Simulation summary

Calculations on hercynite (Al2FeO4) with rVV10 yield a lattice constant a of 8.232 angstrom. In experiments on it, a = 8.119 Å (spinel).

Calculations on MnCoNiLi3O6 (C2) with revPBE+D3 yield a lattice constant a of 4.939 angstrom, a cell parameter along the b axis of 8.577 angstrom, a lattice constant c of 4.962 angstrom and a β of 109.51 degrees.

Calculations on tetragonal KBH4 with r²SCAN0 yield a lattice constant a of 4.671 angstrom and a lattice constant c of 6.549 angstrom. In the lab, KBH4 (P42/nmc) shows a = 4.684, c = 6.571 Å (diffraction).

With vdW-DF3-opt2, we obtain for cohenite (Fe3C) a lattice constant a of 4.978 angstrom, a cell parameter along the b axis of 6.693 angstrom and a lattice constant c of 4.428 angstrom. In experiments on Fe3C (Pnma), a = 5.084, b = 6.756, c = 4.517 Å (300 K, diffraction, on the paper's own axes).